First-principles data

HSE06@PBE run on lithium orthotellurate [R3̄, #148] finished: calculated band gap Eg = 4.9 eV
AM05 run on LiScF4 [R-3m] finished: calculated band gap Eg = 5.9 eV
PBE+D3(BJ) run on KRbSn2O3 [R-3m] finished: calculated band gap Eg = 1.2 eV
DFT (r2SCAN) run on CaAl2SnO6 [R32] finished: calculated band gap Eg = 1.7 eV
RPBE run on magnesium zinc sulfide MgZn₃S₄ [Pm, #6], -1.2% [010] uniaxial strain finished: calculated band gap Eg = 2.4 eV; vs expt.: Zn0.75Mg0.25S (alloy, P63mc): band gap = 3.95 eV (film, 300 K, optical transmission)
DFT (PBEsol) run on intermetallic Li₃Zn [I4/mmm, #139] finished: calculated band gap Eg = 0.0 eV
hybrid DFT (HSE06) run on In₄GaBN₆ [Cm, #8] finished: calculated band gap Eg = 1.7 eV
GW (G₀W₀@PBEsol) run on InAlSb2 [R3m], at 8 GPa finished: calculated band gap Eg = 1.2 eV
DFT (LDA) run on cubic hafnium oxide finished: calculated band gap Eg = 3.6 eV; vs expt.: HfO2 (monoclinic, P21/c): band gap = 6.0 eV (approximate)
DFT (PBE) run on RbMg₂BO₃F₂ [R32, #155] finished: calculated band gap Eg = 4.4 eV
TPSS run on zirconium nitride fluoride [P4̄3m, #215] finished: calculated band gap Eg = 2.6 eV
HSE06@PBE run on MgGeO₂ [P4mm, #99] finished: calculated band gap Eg = 2.3 eV
DFT (PBEsol) run on tantalum tungsten carbide TaWC₂ [P4/mmm, #123], +1.5% isotropic strain within the (001) plane finished: calculated band gap Eg = 0.0 eV
HSEsol run on strontium zirconium titanium oxide Sr₂ZrTiO₆ [Amm2, #38], initial space group Amm2 finished: calculated band gap Eg = 4.3 eV
DFT (LDA) run on B₃NPAs [P3m1, #156] finished: calculated band gap Eg = 0.4 eV
DFT (r2SCAN) run on wurtzite zinc telluride, +1.5% isotropic strain within the (0001) plane finished: calculated band gap Eg = 1.8 eV; vs expt.: ZnTe (P63mc): band gap = 2.3 eV (nanostructure, micro-photoluminescence of single nanowires at room temperature)
hybrid DFT (HSE06) run on tetragonal lead titanate, +2.4% [110] uniaxial strain finished: calculated band gap Eg = 2.8 eV
DFT (PBE) run on zirconium diselenide [P3̄m1, #164], at 2 GPa finished: calculated band gap Eg = 0.0 eV; vs expt.: ZrSe2 (C6 (CdI2 type), P-3m1) at ambient pressure: optical gap = 1.2 eV (298 K)
DFT (PBE) run on Ir₂Ni₂GeSi₃ [Pm, #6] finished: calculated band gap Eg = 0.0 eV
HSE03 run on lutetium scandium tantalum oxide LuScTa₂O₈ [P2, #3] finished: calculated band gap Eg = 5.5 eV
DFT (PBEsol) run on LuInGaAlO₆ [Cm, #8], +1.2% [010] uniaxial strain finished: calculated band gap Eg = 1.9 eV
HSE06@PBE run on Mo₂Se₃Te [P3m1, #156], -1.5% isotropic strain within the (0001) plane finished: calculated band gap Eg = 1.0 eV; vs expt.: Mo2Se3Te (alloy, P63/mmc): optical gap = 1.42 eV (1 layer, photoluminescence peak)
DFT (LDA) run on lanthanum yttrium aluminum oxide LaYAl₂O₆ [R32, #155], -1.6% isotropic strain within the (0001) plane finished: calculated band gap Eg = 4.4 eV
HSE06@PBE run on B2 sodium fluoride finished: calculated band gap Eg = 7.8 eV; vs expt.: NaF (NaCl structure, Fm-3m): band gap = 11.6 eV
TPSS run on gallium indium phosphide Ga₂In₃P₅ [Imm2, #44] finished: calculated band gap Eg = 1.1 eV
r2SCANh run on Si₅Ge₃ [P4̄3m, #215], ε = -2.25% along [110], all other strain components zero finished: calculated band gap Eg = 0.9 eV
DFT (PBE) run on barium titanium tin oxide Ba₂TiSnO₆ [P4/mmm, #123], +1.2% isotropic strain within the (001) plane finished: calculated band gap Eg = 1.8 eV
DFT (LDA) run on Cd₂AsI [R3m, #160], at 2 GPa finished: calculated band gap Eg = 0.0 eV
SCAN run on W₃Ge₂Si₄ [Cm, #8], at 8 GPa finished: calculated band gap Eg = 0.0 eV
HSE06@PBE run on Sr2AlSbO6 [Fm-3m] finished: calculated band gap Eg = 3.6 eV
PBEsol0 run on zirconium germanate [Cmmm, #65] finished: calculated band gap Eg = 3.6 eV
hybrid DFT (HSE06) run on TiCl4 [P2/c] finished: calculated band gap Eg = 3.7 eV